Formula & Space group & Case & Theory & Remark & Result & expt. \\
\hline
cubic Ba2IrZnO6 & #225 & -1% biaxial strain in the (001) plane & vdW-DF-cx & not the ground state & net magnetization 0.3 Bohr magnetons per atom & - \\
cubic YPdAs & #216 & on the lattice of YPdSb & r²SCAN & - & lowest optical phonon frequency at Γ (imaginary shown as negative) 102.6 cm⁻¹ & - \\
rhombohedral LaNiO3 & - & - & HSE & - & volume per atom 11 A^3/atom & volume = 11.30 Å³/atom (diffraction) \\
rhombohedral LuGaB2O6 & #148 & - & GGA-PBEsol & - & polycrystalline P-wave velocity 6.860 km s⁻¹; v_t (polycrystal) 3.675 km s⁻¹; θ_D from the mean sound velocity 569.5 K & - \\
Ta2MnVPt4 & Cmmm & - & HISS & - & volume per atom 15 A^3/atom & - \\
tetragonal In4NAs2Bi & #82 & - & GGA-PBEsol & - & volume per atom 26 A^3/atom & - \\
orthorhombic In5Sb3Te3 & #25 & - & r²SCAN & - & formation energy per atom -0.3 eV per atom & - \\
RbH & R3m & - & MS1 & - & volume per atom 28 A^3/atom & RbH (Fm-3m): volume = 27.35 Å³/atom (298 K, diffraction) \\